Simulation summary

SrNiF₆ [#148], with the lattice vectors of CaNiF₆
functional: PBEsol
lowest Γ-point phonon frequency excluding acoustic modes (imaginary reported as negative): 104.7 cm-1
relative permittivity εr (electronic contribution, averaged over directions): 3.205
long-wavelength refractive index n∞ averaged over polarisation directions: 1.790

Sc₆B₂InSn [#225]
functional: PET-OMAD-S (machine-learned potential)
incompressibility: 79 GPa

1T-HfS₂
functional: PET-MAD-S 1.6+D3(BJ) (machine-learned potential)
Tr(κL)/3 at 300 K: 11.86 W m-1 K-1
lattice thermal conductivity perpendicular to the c axis at 300 K: 16.62 W m-1 K-1
lattice thermal conductivity κL along c at 300 K: 2.357 W m-1 K-1
isotopically pure lattice thermal conductivity κ_pure at 300 K, averaged over x, y and z: 11.97 W m-1 K-1

Sn₄Ge₇Si [#156], biaxial ε∥ = -1%, (0001) plane
functional: HSE06
V/N: 26 Å3/atom

ε-FeSi-type NiSi
functional: PET-MAD-S 1.6 (machine-learned potential)
remark: without LO-TO splitting
highest phonon wavenumber at q = 0 (without LO–TO splitting): 384 cm-1
expt.: NiSi (Pnma): highest zone-centre phonon 398 cm⁻¹ (film, Raman scattering at room temperature)

ordered Rb₀.₈K₀.₂H [#166]
functional: r2SCAN+SOC
remark: doubtful
directionally averaged hole effective mass (harmonic mean): 1.024 mₑ

BaRhCu₂ [#166]
functional: BEEF-vdW
mean density of states in a window of roughly ±0.2 eV centred on EF: 0.509 states/eV per atom
mean magnitude of the group velocity on the Fermi surface: 4.781 10⁵ m/s

Cu₂SnS₃ [#44], +2% biaxial strain parallel to (001), zero out-of-plane strain
functional: MACE-MPA-0 (machine-learned potential)
remark: without LO-TO splitting
highest phonon wavenumber at q = 0 (without LO–TO splitting): 309 cm-1

ordered Ta₀.₅Nb₀.₅PtS₃Se [#8]
functional: r2SCAN+D3(BJ)
V/N: 20 Å3/atom

Co₂NiAl [#123]
functional: WC
mean density of states in a window of roughly ±0.2 eV centred on EF: 1.190 states/eV per atom
mean magnitude of the group velocity on the Fermi surface: 1.868 10⁵ m/s
spin polarization near the Fermi level: -73.52 %
maximum local spin moment: 1.383 Bohr magnetons

YCoF₆ [#148], with the lattice vectors of InCoF₆
functional: r2SCAN
maximum local spin moment: 3.212 Bohr magnetons

AsAlNP [#17]
functional: LDA
mean density of states in a window of roughly ±0.2 eV centred on EF: 0.116 states/eV per atom

MoSSe [#8], biaxial ε∥ = +0.75%, (100) plane
functional: r2SCAN+D3(BJ)
V/N: 19 Å3/atom

Co₃PtN [#221]
functional: r2SCAN
mean density of states in a window of roughly ±0.2 eV centred on EF: 0.772 states/eV per atom
spin polarization near the Fermi level: -80.55 %
maximum local spin moment: 1.758 Bohr magnetons

Mg₂ScPd₂ [#12]
functional: HSE12
lowest Γ-point phonon frequency excluding acoustic modes (imaginary reported as negative): 86.65 cm-1

ordered Ga₀.₇₅Al₀.₂₅As₀.₅Sb₀.₅ [#35]
functional: r2SCAN
remark: doubtful
CBM effective mass: 0.14 mₑ

RbMoSeO6 [P312]
functional: SCAN
remark: doubtful: a missing or small moment may come from starting with too little spin, or none
mean density of states in a window of roughly ±0.2 eV centred on EF: 0.190 states/eV per atom

Ba₄MgIn [#123]
functional: r2SCAN
ΔHf: -0.2 eV/atom

Nb₂CoIr₃ [#166]
functional: PBEsol
mean density of states in a window of roughly ±0.2 eV centred on EF: 1.340 states/eV per atom
spin polarization near the Fermi level: -7.92 %
shear modulus (VRH average): 131.7 GPa
E_VRH: 343.6 GPa
elastic constant C11: 497.9 GPa
elastic constant C12: 207.7 GPa

RuRhPtAl₃ [#38], biaxial ε∥ = -1.5%, (001) plane
functional: r2SCAN
a: 3.038 Å
b: 4.115 Å
c-axis length: 12.71 Å
ρ: 10.03 g cm⁻³
mean NN distance: 2.559 Å
shortest Rh–neighbor distance in the first coordination shell: 2.561 Å

Zr2AgCu [P4mm]
functional: r2SCAN
mean density of states in a window of roughly ±0.2 eV centred on EF: 0.556 states/eV per atom
mean magnitude of the group velocity on the Fermi surface: 4.934 10⁵ m/s

Li₂AuCl [#225]
functional: PET-OMat-S (machine-learned potential)
remark: without LO-TO splitting
highest phonon wavenumber at q = 0 (without LO–TO splitting): 212 cm-1

PbGe₇ [#115]
functional: HSE06
mean density of states in a window of roughly ±0.2 eV centred on EF: 0.013 states/eV per atom
shear modulus (VRH average): 44.52 GPa
E_VRH: 107.8 GPa
elastic constant C11: 128.3 GPa
elastic constant C12: 18.76 GPa
elastic constant C13: 39.61 GPa

L12 Pt₃In, uniaxially strained by +0.75% along [111]
functional: optB88-vdW
lowest Γ-point phonon frequency excluding acoustic modes (imaginary reported as negative): 90.58 cm-1